Simulation summary

Within r²SCAN, the (10-10) surface of 2H-barium cobaltite is found to have a surface energy of 0.66 J/m2.

Within RPBE, the (100) surface of BiCdNi [F-43m, cubic] (no spin) is found to have a surface energy of 0.64 J/m2.

The (10-10) surface of NiAs-type scandium monotelluride [P63/mmc, hexagonal] was studied in the study of adsorption in HSE06 (starting from r2SCAN+rVV10's structures), where its adsorption energy of H by HSE06 equals -0.98 eV, its adsorption energy of CH3 by HSE06 equals -0.20 eV and its adsorption energy of H less that of CH3 by HSE06 equals -0.78 eV.

MgAs4 [P41212, tetragonal] was studied in r2SCAN+rVV10, where its magnetic moment equals 0.00 μB/atom.

Within r²SCAN, the (110) surface of CuPt7 [Fm-3m, cubic] is found to have a surface energy of 1.98 J/m2.

GdSbO4 [C2/c, monoclinic] was studied in HSE, where its calculated least direct gap equals 4.13 eV.

When CuTeSe (phase not stated) is measured, the band gap is 0 eV (a metal, no gap). CuTeSe [P213, cubic] was studied in r2SCAN+rVV10, where its calculated band gap equals 0.00 eV.

Within HSE, K2CoCr4O14·2H2O [P-1, triclinic] is found to have a calculated band gap of 2.63 eV.

Within r2SCAN+rVV10, Ag3NSeO3 [R3c, rhombohedral] is found to have a volume of 14.5 Å³/atom.

Within DD-r2SCANH with spin-orbit coupling, SnLi2Se3 [Cc, monoclinic] is found to have an excess of the least direct gap over the band gap by DD-r2SCANH of 0.00 eV.

InAg6Sr2 [P-3m1, trigonal] was studied in revTPSS, where its magnetic moment equals 0.00 μB/atom.

Sr2Bi2S5 [P-3m1] was studied in r2SCAN+rVV10, where its density equals 5.22 g/cm³, its energy above competing phases equals 57 meV/atom and its cohesive energy equals 4.02 eV/atom.

The (101) surface of AlInLi2Te4 [I-4, tetragonal] was studied in r2SCAN+rVV10, where its surface energy equals 0.46 J/m2.

In the lab, PdErSb (F-43m) shows a band gap of 0.28 eV (polycrystal, Arrhenius slope of high-temperature resistivity). PdErSb [F-43m, cubic] was studied in r²SCAN (remark: 4f levels left out), where its calculated band gap equals 0.28 eV.

The (10-1) surface of SnY3Se2 [C2/m, monoclinic] was studied in r²SCAN, where its surface energy equals 0.58 J/m2.

Within derived from HSE06, and from a hydrogen-like model (on r2SCAN's band mass), and from the study of a defect (r2SCAN, against HSE06's band edges), a H interstitial defect in AlIn3O6 [R-3, rhombohedral] is found to have a formation energy of H⁺ at hydrogen's donor level of 1.73 eV.

The (130) surface of Ga3Ni4Y2 [Cmce, orthorhombic] (no spin) was studied in r²SCAN, where its work function equals 3.76 eV.

Al2BiSb [I-42d] was studied in r2SCAN+rVV10, where its magnetic moment equals 0.00 μB/atom.

V8InY7O32 [I-4, tetragonal] was studied in r²SCAN, where its formation energy equals -3.14 eV/atom.

Within r²SCAN, the (101) surface of Rh3Ca2Ge5 [Ibam, orthorhombic] is found to have an adsorption energy of H by r2SCAN of -0.41 eV, an adsorption energy of S by r2SCAN of -1.34 eV and an adsorption energy of H less that of S by r2SCAN of 0.93 eV.

In the lab, Sr3Al2O6 (Pa-3) shows a band gap of 6.3 eV. tristrontium aluminate [I4/mmm, tetragonal] was studied in G0W0 with spin-orbit coupling, where its calculated band gap equals 4.58 eV.

Within r²SCAN, the (110) surface of Ag5Zn8 [I-43m] is found to have a surface energy of 1.02 J/m2.

La6CoSn2 [Amm2] was studied in r²SCAN, where its volume equals 31.4 Å³/atom.

Within a hydrogen-like model (on r2SCAN's band mass), an Al interstitial defect in Ti3Sr4O10 [I4/mmm, tetragonal] (remark: a hydrogen-like estimate) is found to have a defect's donor level, below the conduction-band bottom of 0.00 eV and a defect's deepest level, from the nearer band edge of 0.01 eV.